According to PET-OMat-S (machine-learned potential), Al2 Li3 Ni1 O6 (C2/m, No. 12) has a volume of 8.4 Å³/atom.
According to PBEsol, Ca1 Hf1 O6 Sc2 (R-3, No. 148) (P = 3 GPa) has a theoretical smallest direct gap of 4.491 eV.
According to LDA, Ta7NbC2N2 (Pm) has a density of states within about 0.4 eV of the Fermi level of 0.373 states/eV per atom.
According to LDA, Re1 S2 Se2 Ta1 (P3m1, No. 156) has an energy of formation of -0.76 eV/atom.
Measurements on Nb1 O4 Y1 (C2/c) find a volume of 12.36 Å³/atom (diffraction). At the r2SCAN level, Nb1 O4 Y1 (P-4m2, No. 115) shows a volume of 11.5 Å³/atom.
At the LDA level, Ge1 Si1 (Cm, No. 8) (P = 1 GPa) shows a volume of 21.7 Å³/atom.
As measured, NbC (Fm-3m) has a formation enthalpy of -140.45 kJ/mol (298 K). According to PBEsol, rock-salt NbC (Fm-3m) has an energy of formation of -0.64 eV/atom.
At the r2SCAN level, Al3 N7 Sc4 (C2/m, No. 12) shows a hole mass (harmonic mean over directions) of 0.444 m_e.
Measurements on WTe2 (1T', 6-layer polytype) find a band gap of 0.06 eV (quantum spin Hall monolayer on bilayer graphene/6H-SiC, ARPES). According to rVV10, 1T-WTe2 (P-3m1) has a theoretical band gap of 0.00 eV.
According to PBEsol, Co2 Ni1 Rh1 (Pmm2, No. 25) (uniaxial strain ∥ [010]: +2.4%, transverse dimensions constant) has a net moment of 1.22 μB/atom.
At the PET-OMAD-S (machine-learned potential) level, Pb2 S1 Se1 Sn2 Te2 (Pm, No. 6) (biaxially strained by +1% in the (001) plane) shows an energy relative to the unstrained cell of 0.919 meV/atom and a mean in-plane stress, positive in tension of 0.483 GPa.
At the PET-OMat-S (machine-learned potential) level, B2 Cr1 Zr2 (P4/mbm, No. 127) (biaxially strained by +1% in the (001) plane) (remark: not the ground state) shows an energy relative to the unstrained cell of 2.716 meV/atom and a mean in-plane stress, positive in tension of 3.247 GPa.
At the PBE+D3(BJ) level, Mo2 Se8 Ta1 W1 (Pmm2, No. 25) (biaxially strained by +3% in the (010) plane) shows an energy relative to the unstrained cell of 22.86 meV/atom and a mean in-plane stress, positive in tension of 5.850 GPa.
At the PBE level, Ge1 Ir1 Mo1 Si1 (Pmm2, No. 25) (P = 9 GPa) shows a volume of 13.8 Å³/atom.
At the PET-MAD-S 1.6 (machine-learned potential) level, Al1 In1 P1 Sb1 (Pmm2, No. 25) shows an energy of formation of -0.32 eV/atom.
According to PBEsol, Al2 As1 Ga2 Sb3 (R3m, No. 160) (uniaxially strained by -0.75% along [0001]) has a hole mass (harmonic mean over directions) of 0.096 m_e, an energy relative to the unstrained cell of 0.479 meV/atom and a uniaxial stress, positive in tension of -0.751 GPa.